Simulation summary

MACE-MPA-0 (machine-learned potential) run on MnP-type NiGe, biaxial ε_∥ = +2%, (001) plane finished: V/N = 14 A^3/atom; vs experiment: unstrained NiGe (Pnma): volume 13.40 Å³/atom (diffraction)
GFN1-xTB (tight binding) run on trigonal WMoSSe3 in P3m1, biaxial ε_∥ = -3%, (0001) plane finished: V/N = 18 A^3/atom
LDA run on rhombohedral Sb2Te3 in R-3m, [11-20] axis strained uniaxially by -1.5% finished: V/N = 31 A^3/atom; vs experiment: unstrained Sb2Te3 (R-3m): volume 31.97 Å³/atom (302 K, diffraction)
PBE+D3(BJ) run on HfSSe in P-6m2, at 1 GPa finished: V/N = 22 A^3/atom
MACE-MPA-0 (machine-learned potential) run on orthorhombic ScNbGa2 in Pmmm finished: V/N = 17 A^3/atom
r2SCAN run on monoclinic TiW in P21/m, biaxial ε_∥ = +1.5%, (001) plane finished: V/N = 16 A^3/atom
EAM (force field) run on monoclinic Fe2CoNi in P2/m finished: V/N = 11 A^3/atom
AM05 run on TaWCr2P4 in Amm2 finished: V/N = 13 A^3/atom
AM05 run on cubic Cs2AgBiF6 in Fm-3m finished: V/N = 21 A^3/atom
GFN1-xTB (tight binding) run on tetragonal ZrTi3O8 in P-4m2 finished: V/N = 11 A^3/atom
PBEsol run on rock-salt YSe in Fm-3m finished: V/N = 23 A^3/atom; vs experiment: volume 23.19 Å³/atom (diffraction)
AM05 run on Ni3CuSn2 in P-6m2 finished: V/N = 14 A^3/atom
optB88-vdW run on HfTiO4 in R-3m finished: V/N = 10 A^3/atom
r2SCAN+D3(BJ) run on cubic LaAlO3, [110] axis strained uniaxially by -1.5% finished: V/N = 11 A^3/atom; vs experiment: unstrained LaAlO3 (Pm-3m): volume 11.11 Å³/atom (diffraction)
vdW-DF2 run on rock-salt AlN finished: V/N = 9 A^3/atom; vs experiment: AlN (P63mc): volume 10.43 Å³/atom (diffraction)
r2SCAN run on Al4N3Sb in P3m1, at 2 GPa finished: V/N = 14 A^3/atom